Formula; Symmetry; Method; Result; experimental value
HfCo7; P4/mmm; r²SCAN; "interband contribution to ε_2 at 3 eV 17; interband contribution to ε_2 at 5 eV 7.1"; -
BaCuMnTe3; Cmcm; r2SCAN+rVV10; incompressibility 42 GPa; -
K2FeGeO4; I-4; HSE06; computed bandgap energy 2.81 eV; -
C2H10N2Nd2O16S4; P-1; r2SCAN+rVV10; V/N 10.2 Å3/atom; volume 10.55 Å³/atom (293 K, diffraction)